{"compound": "calcite CaCO₃", "space_group": "R3̄c, No. 167", "method": "r²SCAN+rVV10", "lattice constant a [angstrom]": 4.994, "lattice parameter c [angstrom]": 16.804, "experiment": "a = 4.987, c = 17.058 Å (diffraction)"}
{"compound": "olivine Co₂SiO₄", "method": "r²SCAN+rVV10", "atomization energy per atom [eV/atom]": 5.70}
{"compound": "tetragonal Mn₂BaAs₂", "space_group": "I4/mmm, No. 139", "method": "BLYP", "formation energy [eV/atom]": -0.7}
{"compound": "orthorhombic InLiS₂", "space_group": "Pna2₁, No. 33", "method": "HSE06+D3", "volume per atom [Å3/atom]": 22, "experiment": "volume = 22.43 Å³/atom (diffraction)"}